At the r2SCAN+D3(BJ)-ATM+SOC level, Cd$_6$HgS$_5$Se$_2$ (R3m, #160) shows a calculated widest gap near the Fermi level of 0.429 eV and a calculated gap between filled and empty levels of 0.429 eV.
At the GW (G0W0@r2SCAN) level, HfGe$_2$SiO$_8$ (Pm, #6) shows a calculated widest gap near the Fermi level of 4.031 eV and a calculated gap between filled and empty levels of 4.031 eV.
According to DFT-r2SCAN, a $\mathrm{W_{Nb}}$ center in orthorhombic perovskite KNbO$_3$ (1 in 6) has a calculated widest gap near the Fermi level of 1.947 eV and a calculated gap between filled and empty levels of 0.000 eV.
According to r2SCAN+rVV10, substitutional Rb on the K site in orthorhombic K₂Te₃ (#62) (1 out of 24) has a calculated widest gap near the Fermi level of 0.876 eV and a calculated gap between filled and empty levels of 0.876 eV.
At the DFT-HSE06 level, Y substituting for In in thortveitite-type In2Ge2O7 (C2/m) (1 in 6) shows a calculated widest gap near the Fermi level of 4.098 eV and a calculated gap between filled and empty levels of 4.098 eV. In experiments on undoped In2Ge2O7 (C2/m), the band gap is 4.43 eV.
According to r2SCAN+D3(BJ), a neutral Y vacancy (site 1 of 2) in Y2H2BrI3 (P3m1) (32-atom cell) (remark: doubtful: the moment doesn't fit the electron count, so bands are partly filled on this k-mesh) has a calculated widest gap near the Fermi level of 2.996 eV and a calculated gap between filled and empty levels of 0.000 eV.
At the DFT-r2SCAN level, F substituting for O (site 2 of 6) in Hf5ZrN4O6 (Cm) (16.7% F) shows a calculated widest gap near the Fermi level of 3.197 eV and a calculated gap between filled and empty levels of 0.000 eV.
At the r2SCAN+D3(BJ) level, a $\mathrm{Ge_{Cd}}$ center in MgCdZn$_2$O$_4$ (I$\bar{4}$, #82) (1 in 5) shows a calculated widest gap near the Fermi level of 1.246 eV and a calculated gap between filled and empty levels of 0.000 eV.
At the DFT-PBEsol level, a neutral $\mathrm{Ti_{i}}$ center in Hf$_2$TiGeO$_8$ (P2, #3) (36-atom cell) shows a calculated widest gap near the Fermi level of 1.739 eV and a calculated gap between filled and empty levels of 0.177 eV.
At the DFT-HSE06 level, a neutral $\mathrm{V_{O}}$ center (next to 3 Mo) in Ni$_2$Mo$_3$O$_8$ (P6$_3$mc, #186) (26-atom cell) shows a calculated widest gap near the Fermi level of 2.032 eV, a calculated gap between filled and empty levels of 2.032 eV, a net spin moment of the cell of 8 μB and a largest spin moment on one atom of 1.748 μB. When undoped Ni2Mo3O8 (polar hexagonal A2Mo3O8 (kamiokite type), P63mc) is measured, the band gap is 1.7 eV (single crystal, optical transmittance).
According to HISS, a neutral $\mathrm{V_{Te}}$ center in HgZn$_3$Se$_3$Te (P3m1, #156) (32-atom cell) has a calculated widest gap near the Fermi level of 0.830 eV and a calculated gap between filled and empty levels of 0.830 eV.
According to DFT-PBEsol, a $\mathrm{Co_{Ta}}$ center in Ba$_2$LaTaO$_6$ (R$\bar{3}$, #148) (1 in 4) (remark: doubtful) has a calculated widest gap near the Fermi level of 1.000 eV.
At the r2SCAN0 level, a $\mathrm{F_{O}}$ center (4-fold site) in Na$_2$SiTeO$_6$ (R3, #146) (1 in 24) (remark: doubtful) shows a calculated widest gap near the Fermi level of 2.861 eV.
At the DFT-HSE06 level, a vanadium substitutional on germanium in GeCu$_2$O$_4$ (C2/c, #15) (1 in 4) shows a calculated widest gap near the Fermi level of 2.722 eV and a calculated gap between filled and empty levels of 0.000 eV.
At the DFT-HSE06 level, Na$_2$MnSnSe$_4$ (I$\bar{4}$, #82) shows a calculated widest gap near the Fermi level of 2.346 eV, a calculated gap between filled and empty levels of 2.346 eV and a largest spin moment on one atom of 4.498 μB.
At the DFT-r2SCAN level, a $\mathrm{Ni_{Zn}}$ center (site 2 of 2) in ordered Mg$_{0.25}$Zn$_{0.75}$O (C2/m, #12) (8.33% Ni) shows a calculated widest gap near the Fermi level of 0.873 eV and a calculated gap between filled and empty levels of 0.873 eV. Experiment gives Mg0.25Zn0.75O (alloy, P63mc) a band gap of 3.83 eV (film, optical absorption).
At the DFT (LDA) level, K$_4$Ag$_2$SbBi (Amm2, #38) shows a calculated widest gap near the Fermi level of 0.860 eV and a calculated gap between filled and empty levels of 0.860 eV.
According to vdW-DF3-opt1, Ag$_4$Cu$_4$Ti$_2$SeS$_7$ (Cm, #8) (middle pair) has a calculated widest gap near the Fermi level of 1.221 eV and a calculated gap between filled and empty levels of 1.221 eV.
At the DFT-HSE06 level, P substituting for O (site 1 of 3) in Mg5ZnO6 (P-4m2) (1 in 12) shows a calculated widest gap near the Fermi level of 1.564 eV, a calculated gap between filled and empty levels of 1.564 eV, a net spin moment of the cell of 1 μB and a largest spin moment on one atom of 0.340 μB.
At the optB88-vdW level, a $\mathrm{Al_{Sn}}$ center (site 2 of 3) in Sn$_3$Ge$_4$Se$_2$Te$_5$ (Cm, #8) (1 in 9) shows a calculated widest gap near the Fermi level of 0.256 eV and a calculated gap between filled and empty levels of 0.000 eV.
According to DFT-HSE06, S substituting for O (next to 1 Ti) in tetragonal BaTiO3 (P4mm) (8.33% S) has a calculated widest gap near the Fermi level of 2.966 eV and a calculated gap between filled and empty levels of 2.966 eV. Measurements on undoped BaTiO3 (P4mm) find a band gap of 3.3 eV.
According to GW (G0W0@r2SCAN), a neutral Cs interstitial in CsScHgF6 (P312) (27-atom cell) (remark: doubtful) has a calculated widest gap near the Fermi level of 2.918 eV.
According to HSE06+D3(BJ), a $\mathrm{B_{N}}$ center (site 2 of 2) in AgC$_4$N$_3$ (Ima2, #46) (5.56% B) has a calculated widest gap near the Fermi level of 2.464 eV and a calculated gap between filled and empty levels of 2.033 eV.
According to DFT-r2SCAN, Ba$_2$BiNbO$_6$ (C2/m, #12) has a calculated widest gap near the Fermi level of 2.379 eV and a calculated gap between filled and empty levels of 2.379 eV. Experiment gives Ba2BiNbO6 (double perovskite, R-3) a band gap of 2.8 eV (film, 300 K, UV-vis-NIR absorption).